First-principles data

B2 potassium chloride in Pm-3m, cubic, (110) surface plane, 7.9 Å thick film by PET-OMAD-S (machine-learned potential) => surface energy σ 0.2 J/m²; vs measured: KCl (Fm-3m): surface energy = 0.11 J/m² (298 K)
Na3PS4, (001) film, about 14 Å thick (on the ordered crystal's own axes), with Te for the outermost S by HSE06@PBE => computed band gap 2.6 eV
iridium ditelluride in C2/m, monoclinic, (11-20) biaxial strain, ε∥ = +0.75% by r²SCAN+rVV10 => mean density of states in a window of roughly ±0.4 eV centred on EF 0.509 states/eV per atom
Fe4 Ni3 in C2/m, monoclinic by DFT (PBE) => shortest interatomic contact 2.426 angstrom
lithium iron arsenide in P4/nmm, tetragonal by PET-OMat-S (machine-learned potential) => volume per atom 14 Å3/atom; vs measured: volume = 14.94 Å³/atom (100 K, diffraction)
α-quartz GeO2 in P3121, (0001) surface, 11.5 Å film by DFT (PBE) => ionisation energy 8.3 eV
SrPtZnGa in R3m by DFT (PBEsol) => wavenumber of the lowest-lying optical phonon at the Brillouin zone centre (negative if imaginary) 76.29 cm^-1
Ca3GaAl2Sb in Imm2 by DFT (PBE) => wavenumber of the lowest-lying optical phonon at the Brillouin zone centre (negative if imaginary) 56.35 cm^-1
fcc copper, (110) surface plane, 10.1 Å thick film by DFT (PBEsol) => surface energy σ 1.9 J/m²; vs measured: Cu (fcc, Fm-3m): mean surface energy = 1.75 J/m²
Nb1 Si2 Ti1 in Immm, orthorhombic, Mo-on-Nb substitution, sublattice concentration 1/8 by DFT (PBE) => mean density of states in a window of roughly ±0.4 eV centred on EF 0.525 states/eV per atom
B20 cobalt monosilicide, Ni-on-Co substitution, sublattice concentration 1/16 by DFT (PBEsol) => substitution energy E_sub 0.2 eV
ordered Sn₀.₅Ge₀.₅O₂ in I4₁md, tetragonal, (110) surface plane, 7.0 Å thick film by hybrid DFT (HSE06) (remark: doubtful: the step to a band edge, which was taken from another method's bands, may not hold here) => ionisation energy 9.1 eV
Ge1 Ni1 Pt1 Si1 in P2₁/m, monoclinic, (010) surface plane, 3.6 Å thick film by DFT (PBE) => workfunction 4.5 eV
In2 N6 Sc3 Y1 in Pmmm, orthorhombic by DFT (PBEsol) => direction-averaged hole mass mh (harmonic mean) 0.494 mₑ, Hill shear modulus 119.9 GPa, E_VRH 297.6 GPa, Γ-point frequency of the computational cell's topmost phonon branch 617.1 cm^-1, enthalpy of mixing ΔH_mix from the Pmmm end members Sc₂InN₃ and Y₂InN₃ 29.74 meV/atom, polycrystalline Poisson's ratio ν (Hill average) 0.241
As1 In3 P2 in P3m1, trigonal, neutral missing In atom (next to 3 As and 1 P), 24 atoms per supercell by DFT (PBE) => average outward displacement of the defect's nearest neighbors -0.276 angstrom, maximum host-atom displacement 0.297 angstrom
MnPtNi6 in P4/mmm by MACE-MPA-0 (machine-learned potential) => volume per atom 12 Å3/atom